formula; space group; system; theory; magnetic moment [μB per atom]; observed
fct FePt; -; at 1.5 GPa; r²SCAN; 0.0; FePt (P4/mmm) at ambient pressure: net moment = 1.7 μB/atom
monoclinic manganese zinc sulfide (MnZnS₂); Cm; -0.75% biaxial strain in the (010) plane; PW91; 0.0; -